Computed values

At the r2SCAN+SOC level, Cs₂Na₂ThO₄ (C2/m) shows a r2SCAN gap with the coupling of 2.64 eV.
According to r2SCAN+SOC, Na₅AgO₄ (C2/m) has a r2SCAN gap with the coupling of 1.61 eV.
At the r2SCAN+SOC level, NaSc(SeO₃)₂ (Pnma) shows a r2SCAN gap with the coupling of 4.31 eV. Measurements on NaSc(SeO3)2 (Pnma) find an optical gap of 5.5 eV (298 K, UV-vis diffuse reflectance).
At the r2SCAN+SOC level, La₃YZr₄O₁₄ (R3̄m) shows a r2SCAN gap with the coupling of 4.23 eV.
At the r2SCAN+SOC level, CsLu(BH₄)₄ (I4₁/a) shows a r2SCAN gap with the coupling of 6.66 eV.
At the r2SCAN+SOC level, RbK₃H₄ (Pm3̄m) shows a r2SCAN gap with the coupling of 3.53 eV.
According to r2SCAN+SOC, BaGa₂Te₂Se₂ (Cccm) has a r2SCAN gap with the coupling of 1.24 eV.
At the r2SCAN+SOC level, CsVN₂ (Fd3̄m) shows a r2SCAN gap with the coupling of 0.76 eV.
At the r2SCAN+SOC level, Sr₂CoTaO₆ (Fm3̄m) shows a r2SCAN gap with the coupling of 1.65 eV.
According to r2SCAN+SOC, Cs₂AtBr₇ (I4/mmm) has a r2SCAN gap with the coupling of 1.47 eV.
At the r2SCAN+SOC level, RbCdRhBr₆ (P312) shows a r2SCAN gap with the coupling of 1.97 eV.
At the r2SCAN+SOC level, Rb₂Na₂CeO₄ (C2/m) shows a r2SCAN gap with the coupling of 2.50 eV.
At the r2SCAN+SOC level, C₁₃H₈Cu₂N₂O₅ (C2/c) shows a r2SCAN gap with the coupling of 2.34 eV.
At the r2SCAN+SOC level, YO (P3̄m1) shows a r2SCAN gap with the coupling of 0.83 eV.
According to r2SCAN+SOC, C32H22As2N4O2 (P-1) has a r2SCAN gap with the coupling of 2.95 eV.
According to r2SCAN+SOC, Sr₃GaN₃ (R3m) has a r2SCAN gap with the coupling of 1.34 eV.
According to r2SCAN+SOC, Rb₂HI (R3̄m) has a r2SCAN gap with the coupling of 3.87 eV.
According to r2SCAN+SOC, C₁₅H₂₄Cl₂FeN₂₄O₈ (R3) has a r2SCAN gap with the coupling of 2.69 eV.
At the r2SCAN+SOC level, Re₂O₇ (P2₁2₁2₁) shows a r2SCAN gap with the coupling of 3.06 eV.
At the r2SCAN+SOC level, KNa2InCl4 (P2/m) shows a r2SCAN gap with the coupling of 3.12 eV.
According to r2SCAN+SOC, C₁₃H₁₂O₅ (P2₁) has a r2SCAN gap with the coupling of 3.44 eV.
At the r2SCAN+SOC level, C₂₂H₂₄O₈ (P1̄) shows a r2SCAN gap with the coupling of 3.21 eV.
According to r2SCAN+SOC, Sr₃SeF₃ (R3̄) has a r2SCAN gap with the coupling of 0.94 eV.
According to r2SCAN+SOC, C₆H₁₄AgClN₂O₄ (P2₁/m) has a r2SCAN gap with the coupling of 4.85 eV.
At the r2SCAN+SOC level, NaInI₂ (R3m) shows a r2SCAN gap with the coupling of 2.15 eV.
At the r2SCAN+SOC level, Ag₇NbS₆ (Pc) shows a r2SCAN gap with the coupling of 1.17 eV.
According to r2SCAN+SOC, C11H9ClO4 (P21) has a r2SCAN gap with the coupling of 2.25 eV.
According to r2SCAN+SOC, Sr₂ZnPN (P2₁/m) has a r2SCAN gap with the coupling of 1.19 eV.
According to r2SCAN+SOC, Zn₂Sn₃O₈ (P6₃mc) has a r2SCAN gap with the coupling of 2.09 eV.
According to r2SCAN+SOC, PbSnBr₄ (C2/m) has a r2SCAN gap with the coupling of 1.97 eV.
According to r2SCAN+SOC, C₁₅H₁₃ClN₂O₂S (P1̄) has a r2SCAN gap with the coupling of 2.36 eV.
According to r2SCAN+SOC, Sr₅W₃O₁₄ (Cc) has a r2SCAN gap with the coupling of 2.79 eV.